Compound, Symmetry, System, Theory, Remark, Result, expt.
carobbiite (potassium fluoride), -, -, HSE06, -, lattice constant a 5.369 Å, a = 5.34 Å (298 K)
WOCl4, I4, -, BLYP, -, computed band gap 1.93 eV, -
gamma-tungsten oxide (W18O49), -, -, BEEF-vdW, -, lattice constant a 14.201 Å; lattice constant b 3.818 Å; lattice constant c 17.897 Å; cell angle β 110.64 degrees, "a = 18.329, b = 3.784, c = 14.037 Å (polycrystal, powder X-ray diffraction, on the paper's own axes)"
PbFeO(BO3), Pnma, -, PBE0, -, isotropic shear modulus 37.0 GPa; isotropic Young's modulus 93.8 GPa; isotropic Poisson's ratio 0.268; elastic constant C11 57.8 GPa; elastic constant C12 40.7 GPa; elastic constant C13 60.9 GPa, -
BaGd2ZnO5, Pnma, -, PBE+D3, -, spin moment of Gd 6.79 μB, -
ferroelectric tin thiohypodiphosphate, -, -, revPBE+D3, -, formation energy -0.42 eV/atom, -
lutetium, P6_3/mmc, -, rVV10, -, lattice constant a 3.491 Å; lattice constant c 5.441 Å, "a = 3.505, c = 5.549 Å (α, hP2, 298 K)"
bcc tantalum, -, -, vdW-DF-cx, -, elastic constant C33 284 GPa; elastic constant C44 75.0 GPa; elastic constant C66 75.0 GPa, "C44 82.5 GPa (at 25 °C, by ultrasonic pulse superposition, on a single crystal)"
cubic pyrochlore Cd2Re2O7, -, -, r2SCAN+D3, -, longitudinal speed of sound 5.84 km/s; transverse speed of sound 3.19 km/s; Debye temperature 461 K, Debye temperature 458 K
sodium metaborate, R-3c, -, PBE, -, formation energy -2.26 eV/atom, formation enthalpy -975.7 kJ/mol (298 K)
CaZn2N2, P-3m1, structure relaxed at the r²SCAN level, G0W0@r2SCAN, -, computed band gap 1.93 eV, "band gap 1.9 eV (crystalline CaZn2N2, powder, 300 K, optical absorption)"
Fe2MnGa, Fm-3m, -, r2SCAN+rVV10, -, spin moment of Fe 2.58 μB; spin moment of Mn 3.44 μB, -
LuAu2, I4/mmm, -, vdW-DF3-opt2, -, volume 19.7 Å³/atom, -
yttrium platinum antimonide, F-43m, structure relaxed at the r²SCAN level, DD-r2SCANH, "without spin–orbit coupling, which may invert its bands", computed band gap 0.68 eV, band gap 0.16 eV (high-temperature resistivity)
Magnéli phase V5O9, -, -, r2SCAN+U, -, formation energy -2.50 eV/atom, formation enthalpy -3380.4 kJ/mol (298 K)
rhombohedral perovskite cesium germanium iodide, -, based on the r²SCAN-rVV10 crystal structure, HSE06, -, computed band gap 1.07 eV, band gap 1.6 eV
ScCl3, R-3, -, HSE06, -, computed band gap 5.52 eV, -
barium hexaferrite (BaFe12O19), -, -, r2SCAN, -, net magnetic moment 0.62 μB/atom, "saturation moment per atom 0.625 μB (M-type hexagonal ferrite (magnetoplumbite), 0 K)"
demicheleite-(Cl) (bismuth sulfochloride), -, -, r2SCAN+D4, -, formation energy -0.82 eV/atom, "formation enthalpy -207.5 kJ/mol (powder, 298 K, decomposition pressure measurements)"
Cs2AgF4, Cmce, -, rev-vdW-DF2, -, formation energy -2.21 eV/atom, -
Cs2Cd3Te4, Ibam, on the r2SCAN+rVV10 structure, G0W0@PBE, -, computed band gap 2.72 eV, band gap 2.45 eV (direct)
Cs2ZnGe3Te8, P2_12_12_1, -, r2SCAN+D3, -, volume 36.4 Å³/atom, "volume 35.86 Å³/atom (293 K, diffraction)"
chalcopyrite zinc germanium phosphide, I-42d, -, B3LYP, -, static dielectric constant 11.9, static permittivity 11.48 (chalcopyrite)
LiEuPSe4, Ama2, -, PBE, -, computed least direct gap 0.08 eV, optical gap 2.0 eV (at an unstated temperature)